According to WC, MgZr (R-3m) (remark: doubtful: it includes the strain energy of another functional's geometry) has an energy of formation of 0.06 eV per atom.
At the SCAN level, a (11-20) film of AlB2 (about 8 Å thick, with W for the outermost Al) shows a work function of 5.24 eV.
According to PET-OMat-S (machine-learned potential), the (010) Al<sub>6</sub>P<sub>4</sub>SbAs surface (Cm) (6.0 Å slab) has a surface energy of 0.90 J/m².
According to r2SCAN, the (11-20) surface of ScBC (P63/mmc) (7.3 Å film) has a density of states within about 0.2 eV of the Fermi level of 0.369 states/eV per atom.
At the PBE level, a neutral Si-on-Ge antisite (Si<sub>Ge</sub>) (site 3 of 5) in Ge<sub>5</sub>Si (Cm) (biaxially strained by +1.5% in the (11-20) plane ({110} in cubic notation), cell of 24 atoms, germanium-rich conditions) shows a defect formation energy of -0.07 eV.
At the PBE level, a nanosheet of MgMnZn<sub>2</sub>Cl<sub>8</sub> shows a highest zone-centre vibration of the computed cell of 308.9 cm⁻¹, a largest spin moment on one atom of 4.361 μB and an energy of mixing from MnZnCl4 and MgZnCl4 as such sheets of -0.159 meV/atom.
According to PBE, neutral interstitial H (H<sub>i</sub>) in nickel (Ni) (R-3m) ((111)-oriented, in-plane biaxial strain of +1.6%, supercell size 27 atoms) has a largest shift of a host atom of 0.034 Å.
At the PET-MAD-S 1.6 (machine-learned potential) level, the (10-10) Sn<sub>2</sub>PbS<sub>3</sub> surface (P-3m1) (10.8 Å slab) shows a surface energy of 0.27 J/m².
At the rSCAN level, the (001) baddeleyite-type TaNO surface (5.1 Å slab) shows a computed band gap of 2.26 eV. When bulk TaNO (P21/c) is measured, the band gap is 2.5 eV.
According to HSE06, a nanosheet of In<sub>2</sub>Ga<sub>2</sub>Te<sub>2</sub>SeS has a computed band gap of 2.00 eV.
According to r²SCAN+D3(BJ), a sheet of tolbachite (CuCl2) (C2/m) (2 layers) has a mean distance to the nearest neighbour of 2.277 Å, a height between the outermost atoms of 8.490 Å and a mean spacing of the layers of 5.766 Å.
At the PBEsol level, the (110) MgZnO<sub>2</sub> surface (P4/mmm) (10.6 Å slab) shows a mean distance to the nearest neighbour of 2.111 Å, a distance between the film's outermost nuclei of 8.610 Å and a shortest distance between two atoms of 2.092 Å.
At the PBE level, a neutral missing Hf atom (v<sub>Hf</sub>) in HfPtSi (Pnma) (24-atom supercell, referenced to the pure elements) (remark: doubtful: it includes the strain energy of another functional's geometry) shows a defect formation energy of 3.61 eV.
At the PBEsol level, the (11-20) Sn<sub>2</sub>SeTe surface (R-3m) (4.3 Å slab) shows a mean distance to the nearest neighbour of 2.794 Å, a distance between the film's outermost nuclei of 2.101 Å and a shortest distance between two atoms of 2.742 Å.
At the revTPSS level, substitutional Bi on the Ge site (Bi<sub>Ge</sub>) (next to 6 Li) in Li<sub>2</sub>SrHfGe<sub>2</sub> (P-62m) (substitution level 1/12) shows a computed gap between filled and empty levels of 0.000 eV.
According to PET-MAD-S 1.6 (machine-learned potential), LaCuAl<sub>3</sub> (I4mm) has an energy of formation of -0.51 eV per atom.
According to rev-vdW-DF2, NbWSe<sub>3</sub>Te (P3m1) (remark: doubtful: the average over energy may be far from the value at the Fermi level itself, and can even change the other way) has a density of states within about 0.4 eV of the Fermi level of 0.471 states/eV per atom.
At the r2SCAN level, the (010) face of barium diazenide (BaN<sub>2</sub>) (C2/c) (4.4 Å slab) shows a work function of 1.53 eV.
According to SevenNet-l3i5 (machine-learned potential), a neutral Si vacancy (site 2 of 3) in Sn2Si3C2Ge3 (P1) (30-atom cell, from the pure elements) (remark: doubtful: it relaxed to a cell whose proportions differ from the given one's by over 8%) has a defect formation energy of 1.38 eV.
According to optB88-vdW, the (110) surface of K3GaP2 (C2/c) (14.6 Å film) has a computed smallest direct gap of 1.059 eV.
According to PBEsol, Cs<sub>4</sub>Au<sub>7</sub>Sn<sub>2</sub> (R-3m) has a lattice constant a of 6.852 Å and a lattice constant c of 29.32 Å. In the lab, it shows a = 6.844, c = 29.233 Å (diffraction).
According to PBE, substitutional As on the Ge site (As<sub>Ge</sub>) in a sheet of Al<sub>2</sub>GeI<sub>2</sub> (substitution level 1/7) has a lattice constant a of 3.932 Å, a height between the outermost atoms of 6.614 Å, a mean distance from the doped site to its 6 nearest neighbours of 2.660 Å and a change in area per atom of 0.360 %.
At the PBE+D3(BJ) level, Sb<sub>4</sub>SeTe<sub>5</sub> (Cm) (remark: doubtful: it includes the strain energy of another functional's geometry) shows an energy of formation of -0.13 eV per atom.
According to EAM (force field), iron palladium (FePd) (R-3m) has a volume of 13.3 Å³ per atom.